First-principles data

Li₂PbGeTe₄ in I4̄, tetragonal
functional: SevenNet-0+D3(BJ) (machine-learned potential)
bulk modulus B: 26 GPa

Cd₄SnS₃Te₂ in I4mm, tetragonal, at 1.5 GPa
functional: r2SCAN meta-GGA
mean atomic volume: 24.0 Å³/atom

NiAuSi₄ in P4/mmm, tetragonal, at 1.5 GPa
functional: DFT (PBE)
mean atomic volume: 15.6 Å³/atom

CsCl-type AgLa in Pm3̄m, cubic
functional: rSCAN
calculated band gap Eg: 0.00 eV
experiment: band gap 0 eV (a metal, no gap)

W2S3Se, sheet, -1.5% uniaxial strain along a shortest lattice vector
functional: HSE06@PBE
remark: doubtful
EA: 3.06 eV

InScAl2N4 in P3m1, at 9 GPa
functional: HSE06 hybrid DFT
calculated lowest direct bandgap: 2.823 eV

HfNbTi₂O₈ in Pmmm, orthorhombic, +2% equibiaxial strain in (100), other strain components zero
functional: DFT (PBE)
mean NN distance: 2.038 angstrom
shortest bond length from Hf to its first coordination sphere: 2.064 angstrom
distance from hafnium to the furthest atom in its first coordination sphere: 2.120 angstrom

HfC in Fm-3m, on the lattice of TiC
functional: DFT (PBEsol)
bulk modulus B: 558 GPa
experiment: unstrained HfC (B1 NaCl, Fm-3m): bulk modulus 242 GPa (298 K)

Li₅TaO₅ in C2/m, monoclinic, +1.6% uniaxial strain parallel to [100]
functional: DFT (PBEsol)
energy difference ΔE with respect to the unstrained lattice: 1.057 meV per atom
axial stress under uniaxial loading (tensile positive): 2.314 GPa

HfZr3O8 in P-42m, -3% biaxial strain in the (110) plane, other dimensions held
functional: DFT (PBEsol)
mean NN distance: 2.060 angstrom
shortest bond length from Hf to its first coordination sphere: 2.026 angstrom

YTaO₄ (yttrium tantalate) in P4̄m2, tetragonal, at 12 GPa
functional: DFT (PBE)
calculated lowest direct bandgap: 2.762 eV
experiment: YTaO4 (C2/c) at ambient pressure: optical gap 5.0 eV (single crystal, absorption edge from Tauc plots of polarized transmittance)

BaCa2F6 in P-3m1, P3m1 order with 17% unlike pairs
functional: DFT (PBE)
remark: doubtful: it includes the strain energy of another functional's geometry
heat of formation: -3.84 eV per atom

LiBiTeO6 in Imma
functional: DFT (PBEsol)
mean atomic volume: 15.5 Å³/atom

KVO₂ in P4/mmm, tetragonal
functional: DFT (PBEsol)
heat of formation: -0.97 eV per atom

GeSc2Se2Te2 in Imm2
functional: DFT (PBEsol)
mean atomic volume: 25.4 Å³/atom

KLaPdO3 in C2/m, +0.8% biaxial strain in the (010) plane
functional: optB88-vdW
calculated band gap Eg: 0.47 eV